compound & space group & functional & result & experiment \\
\hline
GdRh$_{2}$Si$_{2}$ & I4/mmm & BLYP & compressional wave velocity v$_{p}$ 5.29 km s⁻¹; shear wave velocity 3.02 km s⁻¹; Debye temperature θ$_{D}$ 384 K & - \\
CsCl-type ruthenium aluminide & - & RPBE & effective isotropic shear modulus μ 102 GPa; E$_{iso}$ 261 GPa; polycrystalline Poisson's ratio ν 0.277; elastic tensor component C$_{11}$ 303 GPa; elastic tensor component C$_{12}$ 142 GPa; elastic tensor component C$_{13}$ 142 GPa & shear modulus 106 GPa (polycrystal, experimental column of Table 8), Young's modulus 267 GPa (B2), Poisson's ratio 0.28 (polycrystal, experimental column of Table 8) \\